| crystal | symmetry | method | result | observed |
|---|---|---|---|---|
| SnS | P6₃mc | G0W0@r2SCAN | minimum direct band gap E_g (G0W0 on r2SCAN) 3.29 eV; lowest direct bandgap relative to the fundamental bandgap (one-shot GW from r2SCAN) 0.42 eV | SnS (Pnma): smallest direct gap = 1.23 eV (20 K, photoreflectance) |
| SrRhO₃ | Imma | r2SCAN | magnetic moment 0.20 μB/atom | - |
| ordered RbNa₀.₅Li₀.₅Te | P4̄m2 | r2SCAN+rVV10 | ρ_calc 3.67 g/cc; formation energy with respect to competing phases 17 meV/atom; cohesive energy E_c 2.78 eV per atom | - |
| CuFeS₂ | Pna2₁ | r2SCAN | highest magnetic moment on any atom 3.35 μB; μ_0M_s 0.00 T; E(lowest non-FM order) − E(FM) -417 meV per magnetic atom | CuFeS2 (chalcopyrite, tetragonal, I-42d): ordered moment = 3.23 μB (for Fe, 300 K, powder neutron diffraction) |